Calculated properties

Within r²SCAN+U, FeAlO3 in C2/m is found to have a computed smallest direct gap of 3.04 eV.

a Lu4TaC4(100) slab in C2/m was studied in r²SCAN, where its surface formation energy equals 1.20 J/m^2.

Within r²SCAN+U+rVV10, CoTeO3 in R-3 is found to have an incompressibility of 41 GPa.

Pd7Se6 in Pm-3m was studied in r²SCAN, where its ΔE_f equals -0.36 eV per atom.

CoNi3Si8 in I4/mmm was studied in r²SCAN, where its ΔE_f equals -0.40 eV per atom.

Sn7Ge24TcTe32 in R3m was studied in r²SCAN+rVV10, where its ρ equals 6.22 g/cm³, its E_hull (compound itself excluded from the hull) equals 70 meV per atom and its energy of cohesion equals 3.31 eV per atom.

diarsenic trisulfide (As2S3) in P6_3cm was studied in HSE, where its computed VBM–CBM gap equals 2.33 eV. In experiments on As2S3 (phase not stated), the band gap is 2.5 eV (single crystal, indirect, optical absorption).

Within r²SCAN, CsTi24Ta6Ga9C18O6 in P-62m is found to have a mean atomic volume of 13.3 Å³ per atom.

ordered Hf0.5Ti0.5N in P6_3/mmc was studied in r²SCAN, where its incompressibility equals 277 GPa.

a Mn8Si2B3(001) slab in Pmmn was studied in RPBE, where its DFT-RPBE adsorption energy E_ads of N equals -0.92 eV.

Within r²SCAN, KTe4 in P21/c is found to have a ρ of 4.66 g/cm³, an E_hull (compound itself excluded from the hull) of 21 meV per atom and an energy of cohesion of 2.41 eV per atom.

Within r²SCAN, Ba8O(O2)7 in I4mm is found to have an incompressibility of 75 GPa.

Within the study of a defect (r²SCAN, against HSE06's band edges), an As dopant on a Se site in La10O10TeSe4 in P-3m1 is found to have a formation energy of the defect with the Fermi level at mid-gap, under growth conditions that favour it of -0.18 eV.

Ba3O2(O2) in Cmcm was studied in r²SCAN, where its modulus of rigidity (G) equals 34 GPa and its tensile modulus equals 86 GPa.

KBa5SiAsO2 in Pmn2_1 was studied in r²SCAN+rVV10, where its ΔE_f equals -1.57 eV per atom.

Within r²SCAN, TlZnB5O10 in P2_1/c is found to have a ΔE_f of -2.17 eV per atom.

Within r²SCAN, Ba3FeSi2O8 in C2/m is found to have an incompressibility of 98 GPa.

Within r²SCAN, Zn2ScTi2TaO10 in Pmmn is found to have a ρ of 5.26 g/cm³ and an energy of cohesion of 6.22 eV per atom.

Within r²SCAN, Ni9Cu3O in P-31m is found to have an incompressibility of 193 GPa.

Within r²SCAN, iron monoaluminide (FeAl) in R-3m is found to have a ΔE_f of -0.23 eV per atom. Experiment gives FeAl (B2, Pm-3m) a formation enthalpy of -12.2 kcal/mol.

TlInSe2 in R-3m was studied in r²SCAN, where its mean atomic volume equals 27.3 Å³ per atom. As measured, TlInSe2 (I4/mcm) has a volume of 27.90 Å³/atom (diffraction).

TbFeSi2 in P2_1/m was studied in r²SCAN, where its ρ equals 6.88 g/cm³, its E_hull (compound itself excluded from the hull) equals -15 meV per atom and its DOS at the Fermi level equals 0.36 per eV per atom.

Within r²SCAN+rVV10, Ni2Zr25Br48 in R3m is found to have a modulus of rigidity (G) of 22 GPa and a tensile modulus of 54 GPa.

The (102) surface of KAs in P212121 was studied in r²SCAN, where its surface formation energy equals 0.26 J/m^2.

BaPbSe2 in Fd-3m was studied in HSE, where its computed VBM–CBM gap equals 2.64 eV.

Within r²SCAN, Sc2Zr3C3O3 in P2_1/m is found to have a net magnetic moment μ of 0.00 Bohr magnetons per atom.

CsPb in I4_1/acd was studied in r²SCAN+rVV10, where its ρ equals 6.03 g/cm³, its E_hull (compound itself excluded from the hull) equals -136 meV per atom and its energy of cohesion equals 2.34 eV per atom.

Within r²SCAN+rVV10, a Cs2MgGeTe2Se2(100) slab in C2/c (remark: a learned potential puts a cut that couldn't be used 0.08 J/m² lower) is found to have an electron affinity (semilocal DFT) of 3.12 eV and an IE (semilocal DFT) of 4.90 eV.

Within r²SCAN, a Hf3GaB3Bi2(0001) slab in P321 (remark: on (0001), O next to Ga, H to Bi) is found to have an activation barrier E_a for dissociative adsorption of H2O(g) calculated with the r2SCAN functional of 1.03 eV, a DFT-r2SCAN reaction barrier for H2O dissociation from the adsorbed molecular precursor of 1.17 eV, a TS energy for H2O bond scission calculated with the r2SCAN meta-GGA of 1.03 eV and a r2SCAN energy of H2O fragments coadsorbed on neighboring sites of 0.93 eV.

Within r²SCAN+D4, a Bi2SeS2(100) slab in C2/m is found to have a surface formation energy of 0.17 J/m^2.

Within r²SCAN+U+rVV10, MnReSbO7 in P-3 is found to have an incompressibility of 56 GPa.

Within r²SCAN, a (110) slab of distrontium germanide (Sr2Ge) in Fm-3m is found to have a non-dissociative CH4 adsorption energy with the r2SCAN functional of -0.15 eV.